Calculated properties

We ran PBE on an Y2AlSnGe2(100) slab (space group C2/m) (10.4-Å-thick slab) and found that its density of states N(E) averaged over approximately E_F ± 0.2 eV is 0.497 states/eV per atom.

Experiment gives ZnO (F-43m) a band gap of 3.27 eV (zinc blende). We ran PBE0@PBE on zinc oxide (ZnO) (space group F-43m) and found that its calculated bandgap is 3.2 eV.

When a (0001) thin film of lead (Pb) (roughly 15 Å in thickness, outermost Pb sites occupied by Sb) is calculated with LDA, the calculated bandgap is 0.0 eV.

When the (10-10) surface of wurtzite AlP (space group P63mc) (16.8 Å film) is calculated with HSE06, the ionization energy is 6.1 eV.

When Ga incorporated on the Si sublattice (Ga_Si) in WTiSi2 (space group P-6m2) (dopant: Ga, 12.5%) is calculated with r²SCAN, the density of states N(E) averaged over approximately E_F ± 0.4 eV is 0.508 states/eV per atom.

We ran PBE on lanthanum yttrium oxide (LaYO3) (space group P2_1/m) and found that its a-axis length is 5.983 Å, its lattice parameter b is 3.785 Å, its unit-cell edge length c is 6.689 Å, its crystal density is 6.048 g/cm3, its avg. NN distance r_NN is 2.294 Å and its interaxial angle β in the conventional cell is 90.89 °.

When Zn incorporated on the Si sublattice (Zn_Si) (next to 2 Mo, 6 Si and 4 Ti) in TiMoSi2 (space group Pmm2) (sublattice concentration 1/16) is calculated with revTPSS (remark: doubtful: it includes the strain energy of another functional's geometry), the substitutional energy is 1.1 eV.

We ran PET-OMat-S (machine-learned potential) on ZrMoTi6S16 (space group Immm) and found that its largest normal-mode wavenumber at the simulation cell's Brillouin-zone center is 393.4 cm^-1 and its ZrTi3S8–MoTi3S8 mixing energy (Cmmm endmembers as reference) is 2.424 meV per atom.

We ran MACE-MPA-0+D3(BJ) (machine-learned potential) on NaAgCO3 (space group P6_3/mmc) (remark: doubtful: the cell and its end members may not have kept one structure) and found that its Na2CO3–Ag2CO3 mixing energy (P63/mmc endmembers as reference) is -23.47 meV per atom.

We ran RPBE on Hf incorporated on the Sc sublattice (Hf_Sc) (site 1 of 2) in YSc2InN4 (space group P4mm) (sublattice concentration 1/8) (remark: doubtful) and found that its cell spin magnetic moment is 0.330 μ_B and its maximum local spin moment is 0.044 μ_B.

When Ge3N4 (phase not stated) is measured, the formation enthalpy is -0.0935 eV/atom (298 K). We ran LDA on phenacite-type germanium nitride (remark: doubtful) and found that its formation energy per atom is -0.3 eV atom⁻¹.

When RuAl (Pm-3m) is measured, the volume is 13.39 Å³/atom (diffraction). We ran PET-MAD-S 1.6 (machine-learned potential) on B2 ruthenium aluminide (space group Pm-3m) and found that its mean atomic volume is 13 Å3/atom.

When a CdZnTe2(100) slab (space group Pmn2_1) (4.5-Å-thick slab) is calculated with PET-MAD-S 1.6+D3(BJ) (machine-learned potential), the surface formation energy is 0.3 J m-2.

When a L12 Pt3Zn(111) slab (8.9-Å-thick slab) is calculated with optB88-vdW, the density of states N(E) averaged over approximately E_F ± 0.2 eV is 0.891 states/eV per atom.

We ran PBEsol on Ge substituting for Ga in wurtzite GaSb (space group P63mc) (25% Ge) and found that its calculated energy gap between occupied and unoccupied states is 0.000 eV.

When the (11-20) surface of wurtzite CdTe (space group P63mc) (4.6 Å film) is calculated with PET-OMAD-S (machine-learned potential), the surface formation energy is 0.2 J m-2.

When Bi3SbSeTe5 (space group Cm) is calculated with HSE06, the calculated E_g^dir is 0.489 eV.

When a WMo(100) slab (space group Cmmm) (4.7-Å-thick slab) is calculated with PBEsol, the surface formation energy is 4.2 J m-2.

We ran r²SCAN on an InGaAlBSb4(010) slab (space group Cm) (10.7-Å-thick slab) (remark: doubtful: it includes the strain energy of another functional's geometry) and found that its surface formation energy is 0.3 J m-2.

We ran LDA on TaWSe2Te2 (space group P3m1) (ε_biaxial = +2%, strain plane (0001)) (remark: doubtful) and found that its density of states N(E) averaged over approximately E_F ± 0.4 eV is 0.413 states/eV per atom.

We ran r2SCAN+D3(BJ) on a CsCl-type AgCd(110) slab (4.7-Å-thick slab) (remark: doubtful) and found that its density of states N(E) averaged over approximately E_F ± 0.2 eV is 0.467 states/eV per atom.

Measurements on bulk Al2O3 (R-3c) find a band gap of 8.8 eV. When a theta-aluminum oxide(100) slab (space group C2/m) (5.8-Å-thick slab) is calculated with HSE06@PBE, the calculated E_g^dir is 6.076 eV.

We ran PET-OMat-S (machine-learned potential) on Fe14CoPd (space group Pm-3m) and found that its polycrystalline shear modulus in the Voigt-Reuss-Hill approximation is 77.33 GPa, its isotropic Young's modulus in the Voigt–Reuss–Hill (VRH) scheme is 198.4 GPa, its largest normal-mode wavenumber at the simulation cell's Brillouin-zone center is 304.4 cm^-1, its Fe7Co–Fe7Pd mixing energy (Im-3m endmembers as reference) is -7.547 meV per atom, its Voigt-Reuss-Hill Poisson ratio ν_VRH is 0.283 and its longitudinal wave velocity of the polycrystalline aggregate is 5.556 km/s.

When a neutral W vacancy (V_W) in WSiC2 (space group P6_3mc) (32-atom host supercell) is calculated with PBEsol, the density of states N(E) averaged over approximately E_F ± 0.4 eV is 0.319 states/eV per atom.

We ran PBEsol on the (001) surface of FeB-type TiSi (space group Pnma) (9.9 Å film) and found that its avg. NN distance r_NN is 2.449 Å, its film thickness t from the outermost nuclear positions is 9.115 Å and its smallest interatomic separation is 2.367 Å.

We ran PET-OMAD-S (machine-learned potential) on a CSi3(11-20) slab (space group P3m1) (8.4-Å-thick slab) and found that its surface formation energy is 0.8 J m-2.

When a neutral Hf vacancy (V_Hf) (site 2 of 2) in Hf2ZrSe3Te3 (space group P3m1) (pure-element reservoirs, 36-atom supercell) is calculated with LDA (remark: doubtful: it includes the strain energy of another functional's geometry), the formation energy is 4.7 eV.

When Mg3Cd3S3Te2Se (space group P31m) is calculated with HSE06@PBE, the calculated bandgap is 1.8 eV.

When a neutral As vacancy (V_As) (site 3 of 4) in a sheet of arsenic(III) sulfide (As2S3) (20-atom host supercell) is calculated with vdW-DF-cx (remark: doubtful), the work function is 4.8 eV.

When a BaSrSi4(100) slab (space group I-4m2) (4.5-Å-thick slab) is calculated with WC (remark: doubtful: it includes the strain energy of another functional's geometry), the surface formation energy is 0.9 J m-2.

When SnSb2Te4 (R-3m) is measured, the formation enthalpy is -140.4 kJ/mol (298 K, EMF). When SnSb2Te4 (space group R-3m) is calculated with r2SCAN+rVV10 (remark: doubtful: it includes the strain energy of another functional's geometry), the formation energy per atom is -0.2 eV atom⁻¹.

When YInAl2O6 (space group Imm2) is calculated with PBEsol, the formation energy per atom is -3.0 eV atom⁻¹.